Simulation summary

formula, symmetry, case, lab value, method, remark, result
carbon tetrafluoride phase II, -, -, -, HSE06+D3, -, calculated band gap E_g 11.84 eV
Ga₂Fe₆N, "P4/mmm, #123", -, -, HLE17, -, net magnetization 1.58 Bohr magnetons per atom
IrMn₃, "I4/mmm, #139", "biaxial ε_∥ = +2.4%, (001) plane", -, PBEsol+DMFT, -, highest long-lived on-site d-electron moment in the paramagnetic (PM) phase 1.287 Bohr magnetons; largest instantaneous d-shell magnetic moment 2.416 Bohr magnetons; quasiparticle mass enhancement 2.571
Pb₄MgS₃Se₂, "I4/mmm, #139", -, -, DFT-r2SCAN, -, m_e* 0.32 m_0
InAlPBi, "P3m1, #156", at the lattice parameters of InAlPSb, -, SevenNet-l3i5 (machine-learned potential), -, K_0 55 GPa
LaCuF6, R-3m, -, -, PBEsol+DMFT, -, highest long-lived on-site d-electron moment in the paramagnetic (PM) phase 1.780 Bohr magnetons; largest instantaneous d-shell magnetic moment 1.831 Bohr magnetons
LaSnTe3, P-31m, -, -, MGGAC, -, m_e* 0.62 m_0
pyrochlore V₂Lu₂O₇, -, under 4 GPa, V2Lu2O7 (Fd-3m) at ambient pressure: a = 9.937 Å (powder XRD), DFT-r2SCAN, -, lattice parameter a 9.861 Å; density 7.811 g cm⁻³; mean nearest-neighbour distance 1.980 Å
L21 Ru₂TiSi, -, +1% [110] uniaxial strain, -, LAK, -, total energy per atom referenced to zero strain 1.499 meV per atom; stress along the uniaxial loading direction (positive for tension) 3.530 GPa
ordered Sc₀.₄In₀.₄Ga₀.₂N, "R3m, #160", -, -, PET-OMat-S (machine-learned potential), -, K_0 175 GPa
Co₅Ti₃, "Cmmm, #65", +1% [001] uniaxial strain, -, MACE-MPA-0 (machine-learned potential), -, total energy per atom referenced to zero strain 0.659 meV per atom; stress along the uniaxial loading direction (positive for tension) 1.716 GPa
Ba3Ge4, Immm, at 3 GPa, -, DFT-PBEsol, -, electronic density of states near the Fermi level (within about 0.2 eV) 0.530 states/eV per atom
AlNaAs, "C2/m, #12", at the lattice parameters of NaInAs, -, r²SCAN+D3(BJ), doubtful: the gap is so narrow that the bands may be crossed or inverted, calculated band gap E_g 0.06 eV
Hg4AgAl3, P4/mmm, -, -, DFT-r2SCAN, -, cell volume per atom 19.9 Å3/atom
iron(III) telluride (Fe₂Te₃), "R3̄, #148", -, -, PBEsol+SOC, "doubtful: the average over energy may be far from the value at the Fermi level itself, and can even change the other way", electronic density of states near the Fermi level (within about 0.2 eV) 0.909 states/eV per atom
1T-hafnium ditelluride, -, "biaxial ε_∥ = -3.6%, (0001) plane", -, DFT (LDA), -, electronic density of states near the Fermi level (within about 0.2 eV) 0.349 states/eV per atom; ⟨v_F⟩ 6.448 10⁵ m/s; total energy per atom referenced to zero strain 23.11 meV per atom; ⟨σ_∥⟩ (tension positive) -3.873 GPa
Zn₃Hg₃Se₅Te, "P3m1, #156", -, -, DFT-PBEsol, -, cell volume per atom 26.6 Å3/atom
SnTa₄C₂As, "P6̄m2, #187", "biaxial ε_∥ = +1.6%, (0001) plane", -, r²SCAN-L, -, calculated band gap E_g 0.00 eV
ordered GaAs₀.₂Sb₀.₈, "I4̄, #82", at the lattice parameters of In₅AsSb₄, -, DFT-PBEsol, -, Hill shear modulus 22.76 GPa; VRH Young's modulus 47.63 GPa; second-order elastic constant C11 45.68 GPa; second-order elastic constant C12 2.29 GPa; second-order elastic constant C13 4.58 GPa; second-order elastic constant C33 43.19 GPa
Ca₄O₂TeSe, "Amm2, #38", -, -, DFT-r2SCAN, -, directional harmonic mean hole mass ⟨1/m_h*⟩⁻¹ 0.439 m_0; optical transition energy (median) 6.123 eV
ordered SnPtS₁.₅Se₂.₅, "Pm, #6", -, -, r²SCAN+rVV10, -, heat of formation -0.45 eV/atom
Pb₂CaTe₃, "I4/mmm, #139", -, -, optB88-vdW, -, cell volume per atom 34.3 Å3/atom
Pt₄Co₂Ni₅, "Cm, #8", -, -, EAM (force field), -, Hill shear modulus 57.70 GPa; VRH Young's modulus 158.0 GPa; isotropic Poisson ratio (VRH) 0.369; polycrystalline longitudinal sound velocity 4.324 km s⁻¹; transverse wave speed c_T in a polycrystalline solid 1.968 km s⁻¹; Debye temperature from elastic wave velocities 287.9 K
Ba2SrFe3O9, P-3m1, -, -, DFT-PBEsol, -, net magnetization 0.70 Bohr magnetons per atom